DFT results

When CO$_2$ (space group P4$_2$/mnm) is calculated with CHGNet 0.3.0+D3(BJ) (machine-learned potential), the lowest optical phonon at the zone centre (negative if imaginary) is 50.35 cm⁻¹.

We ran PBEsol+DMFT on Fe$_3$Sn (space group P6$_3$/mmc) (+0.5% uniaxial deformation along [1$\bar{1}$00]) and found that its largest lasting moment of a d shell in the paramagnet is 1.655 μB, its largest instantaneous moment of a d shell is 2.254 μB and its mass enhancement of the quasiparticles is 4.316.

We ran rev-vdW-DF2 on MoO3-II (space group P21/m) (-1.5% biaxial strain in the (001) plane, other dimensions held) and found that its calculated band gap is 1.55 eV. Experimentally, unstrained MoO3 (orthorhombic alpha-MoO3, Pnma) has a band gap of 3.2 eV.

We ran r²SCAN+D3(BJ) on S$_2$Sb (space group C2/m) (remark: doubtful) and found that its electron effective mass is 0.68 m_e.